Simulation summary

Task: estimate the DFT (PBEsol) result for cubic TiO2 [Fd-3m] (-1.5% (110) biaxial strain) (remark: doubtful).
Answer: lowest optical phonon at the zone centre (negative if imaginary) -62.43 cm⁻¹

Q: What does CHGNet 0.3.0 (machine-learned potential) give for hexagonal SiO2 [P6_222] ([0001]–[11-20] shear strain: +1.2%)?
A: The energy relative to the unstrained cell is 0.157 meV/atom and the shear stress is 0.203 GPa.

Task: estimate the revPBE result for orthorhombic Pb2SSe [Amm2] (remark: doubtful: it includes the strain energy of another functional's geometry).
Answer: energy of formation -0.52 eV per atom

Task: estimate the PBE+U result for monoclinic Mn2Rb3O2F7 [C2/c].
Answer: largest spin moment on one atom 2.820 μB

Q: What does DFT (PBEsol) give for trigonal BAlAsN [P3m1]?
A: The energy of formation is -0.61 eV per atom.

As measured, NbN (Fm-3m) has a bulk modulus of 348 GPa.
Task: estimate the AM05 result for cubic NbN [Fm-3m].
Answer: bulk modulus 337 GPa

Q: What does DFT (PBE) give for trigonal Si3Ge2Sn [P3m1] (-0.5% strain applied along the [0001] axis)?
A: The mean transverse strain is 0.095 %.

Task: estimate the PBE+D3(BJ) result for InTeCl [P63mc].
Answer: volume 30.5 Å³ per atom

Task: estimate the HSE03 result for tetragonal PbTiO3 [P4mm] (-0.8% biaxial strain in the (001) plane).
Answer: calculated band gap 2.66 eV

Task: estimate the DFT-LDA result for orthorhombic Na4SSe [Amm2] (remark: doubtful: it includes the strain energy of another functional's geometry).
Answer: energy of formation -1.01 eV per atom

Q: What does r2SCAN meta-GGA give for TiMnSi2 [P21]?
A: The net moment is 0.27 μB per atom.

Q: What does MACE-MPA-0 (machine-learned potential) give for ZrTi3Si3Ge [Pm] (+2.4% biaxial strain in the (001) plane, other dimensions held)?
A: The energy relative to the unstrained cell is 18.51 meV/atom and the mean in-plane stress, positive in tension is 7.368 GPa.

Q: What does DFT (PBE) give for K3TeF [Pm-3m] (-2.4% biaxial strain in the (001) plane)?
A: The calculated smallest direct gap is 2.649 eV.

Q: What does TPSS give for rhombohedral TaNaN2 [R-3m]?
A: The calculated band gap is 1.05 eV.

Q: What does DFT (PBEsol) give for monoclinic Al5Ni [C2/m] (remark: doubtful: it includes the strain energy of another functional's geometry)?
A: The energy of formation is -0.15 eV per atom.

Q: What does DFT (PBEsol) give for rhombohedral Al3VO6 [R3]?
A: The largest spin moment on one atom is 1.474 μB.

Experimentally, unstrained TiCaO3 (I4/mcm) has a volume of 11.76 Å³/atom (298 K, diffraction).
Task: estimate the DFT (PBE) result for tetragonal TiCaO3 (+1% (001) biaxial strain).
Answer: volume 11.6 Å³ per atom

Task: estimate the PET-OMAD-S (machine-learned potential) result for monoclinic Ti2SrBaO6 [Pm] (at 6 GPa) (remark: doubtful).
Answer: volume 11.8 Å³ per atom

Q: What does DFT (PBE) give for Al4PBi2Sb [P3m1]?
A: The calculated band gap is 0.00 eV.

Q: What does DFT-LDA give for tetragonal Ni6CoMn [P4/mmm]?
A: The net moment is 1.06 μB per atom.

Q: What does DFT (PBE) give for orthorhombic VWO4 [Cmmm] (+1.2% strain applied along the [100] axis)?
A: The volume is 10.9 Å³ per atom.

Q: What does r2SCAN meta-GGA give for LiMgH2 [P4/mmm] (at 10 GPa)?
A: The lattice constant a is 3.562 Å, the lattice constant c is 3.034 Å, the density is 1.435 g/cm³, the mean distance to the nearest neighbour is 1.921 Å and the mean distance from the Mg site to its 4 nearest neighbours is 1.781 Å.

Task: estimate the optB88-vdW+U result for rhombohedral CdMnC2O6 [R-3].
Answer: net moment 0.50 μB per atom

Experiment gives unstrained SnTe (Fm-3m) a density of 6.48 g/cm³.
Q: What does DFT (PBEsol) give for rock-salt SnTe [Fm-3m] (+2% (001) biaxial strain)?
A: The density is 6.356 g/cm³, the mean distance to the nearest neighbour is 3.136 Å, the shortest distance from Sn to its first shell of neighbours is 3.136 Å, the longest distance from Sn to its first shell of neighbours is 3.203 Å and the strain normal to the (001) plane is -0.153 %.

Task: estimate the PBE+D3(BJ) result for orthorhombic BiAgPCl [Pmn2_1].
Answer: longest distance from Bi to its first shell of neighbours 3.199 Å

Task: estimate the DFT-LDA result for trigonal Al10MoW [P312] (-0.5% strain applied along the [1-100] axis).
Answer: density of states within about 0.4 eV of the Fermi level 0.195 states/eV per atom

Measurements on Te (trigonal) find a band gap of 0.33 eV (300 K, direct).
Task: estimate the HSE06@PBE result for trigonal Te [P3_221].
Answer: calculated band gap 1.22 eV

Q: What does HSE06@PBE give for Sn5MgO6 [P4mm]?
A: The calculated band gap is 0.94 eV.

Task: estimate the SevenNet-0 (machine-learned potential) result for monoclinic NiPd2CoGe4 [Pm] (remark: doubtful: it relaxed to a cell whose proportions differ from the given one's by over 8%).
Answer: lowest optical phonon at the zone centre (negative if imaginary) 50.39 cm⁻¹

Task: estimate the DFT (PBEsol) result for orthorhombic Co2IrSi6 [Immm].
Answer: energy of formation -0.57 eV per atom

Task: estimate the optB88-vdW result for hexagonal GaInS2 [P-6m2].
Answer: bulk modulus 35 GPa

Task: estimate the DFT (PBE) result for trigonal Zn2SSe [P3m1] (+1% (0001) biaxial strain).
Answer: calculated band gap 1.30 eV